Calculated properties

Task: estimate the optB88-vdW result for Al₄AsIn₂P₃Sb₂ in C2, #5 (remark: doubtful: it includes the strain energy of another functional's geometry).
Answer: formation enthalpy -0.37 eV atom⁻¹

Task: estimate the HISS result for Al₅CuHf in P4/mmm, #123.
Answer: density of states within about 0.2 eV of the Fermi energy 0.391 states/eV per atom

Q: What does DFT-PBEsol give for Fr2CdH4 in I4/mmm?
A: The volume is 20.3 Å³ per atom.

Task: estimate the EAM (force field) result for Pt4AgTiCu4 in Pmmm (-4.5% biaxial strain in the (100) plane) (remark: doubtful: it relaxed to a cell whose proportions differ from the given one's by over 8%).
Answer: lowest optical-branch frequency at the BZ center (negative for an imaginary mode) 36.87 cm⁻¹

Task: estimate the vdW-DF2 result for Ir₂ZnZr in P4/mmm, #123.
Answer: volume 16.9 Å³ per atom

Task: estimate the GW (G₀W₀@HSE06) result for CuPN2 in I-42d.
Answer: calculated minimum direct energy gap 3.611 eV

Task: estimate the rVV10 result for skippenite (Bi2Se2Te) in R-3m.
Answer: volume 31.9 Å³ per atom
As measured, it has a volume of 29.43 Å³/atom (diffraction).

Task: estimate the HSE06+D3(BJ) result for MoVS2Se2 in P3m1 (at 3 GPa).
Answer: total magnetic moment per atom 0.17 μ_B/atom

Task: estimate the PET-OMat-S (machine-learned potential) result for AgAsY in P-6m2, #187 (remark: without LO-TO splitting).
Answer: ω_max(Γ) 215 cm⁻¹

Q: What does r²SCAN+D3(BJ) give for GeN₂Sr in I-42d, #122?
A: The mean electronic dielectric constant ε∞ is 5.271, the direction-averaged n(0) is 2.296 and the birefringence (ne − no) is -0.115.

Q: What does r²SCAN+D3(BJ) give for OSiSr₃ in Imma, #74?
A: The volume is 25.2 Å³ per atom.
Experimentally, OSiSr3 (Pnma) has a volume of 25.54 Å³/atom (diffraction).

Task: estimate the DFT-r2SCAN result for LuHfGe4 in Pm.
Answer: cell length a 3.851 Å, unit cell dimension b 3.777 Å, c 7.989 Å, crystallographic density Dx 9.482 g cm⁻³, average nearest-neighbor distance 2.684 Å and average distance from Lu to its 10 nearest neighbors 2.974 Å

Q: What does DFT (LDA) give for RuW₄ in I4/mmm, #139 (in the W₄Ag lattice)?
A: The density of states within about 0.2 eV of the Fermi energy is 1.169 states/eV per atom.

Task: estimate the WC result for CaGa₂Ni in Cmcm, #63 (in the CaZnGa₂ lattice).
Answer: density of states within about 0.2 eV of the Fermi energy 0.533 states/eV per atom

Q: What does optB88-vdW give for SeTe₂Ti₃ in R32, #155?
A: The second-order elastic constant C44 is 88.20 GPa, the Poisson's ratio (Voigt–Reuss–Hill average) is 0.232, the polycrystalline P-wave velocity is 5.261 km s⁻¹, the transverse sound velocity vt of the polycrystalline aggregate is 3.107 km s⁻¹ and the Debye temperature (elastic) is 374.7 K.

Task: estimate the DFT-PBEsol result for AtH₄N in Imm2, #44 (remark: without LO-TO splitting).
Answer: ω_max(Γ) 3259 cm⁻¹

Task: estimate the DFT (LDA) result for Cs₂F₆NaRh in Fm-3m, #225 (+3% (001) biaxial strain).
Answer: volume 15.9 Å³ per atom

Task: estimate the PBEsol0+SOC result for Ba₃O₇Sr₄ in Immm, #71 (-2.4% strain applied along the [001] axis).
Answer: calculated minimum direct energy gap 4.408 eV

Q: What does MACE-MPA-0 (machine-learned potential) give for Au₂HgS₃SiTe in Cm, #8?
A: The formation enthalpy is -0.19 eV atom⁻¹.

Task: estimate the DFT-PBEsol result for P₂PbZn in I-42d, #122 (remark: without LO-TO splitting).
Answer: ω_max(Γ) 334 cm⁻¹

Task: estimate the DFT-r2SCAN result for MgV₂O₆ (magnesium metavanadate) in C2/m, #12 (pressurized to 4 GPa).
Answer: crystallographic density Dx 3.877 g cm⁻³, average nearest-neighbor distance 1.745 Å, minimum first-shell distance around V 1.674 Å, distance from vanadium to the furthest atom in its first coordination sphere 2.121 Å and dilatation ΔV/V -18.37 %

Q: What does DFT (LDA) give for Ca₂Se₃Sr in P-3m1, #164?
A: The calculated electronic band gap is 2.06 eV.

Task: estimate the DFT-PBEsol result for Ba₂Cd₂Cu₂S₅ in C2/m, #12 (+1% strain applied along the [001] axis).
Answer: strain energy 0.400 meV per atom and uniaxial stress (tension positive) 0.561 GPa

Task: estimate the r²SCAN-L result for BaIn₂MgPd₂ in P-3m1, #164.
Answer: calculated electronic band gap 0.00 eV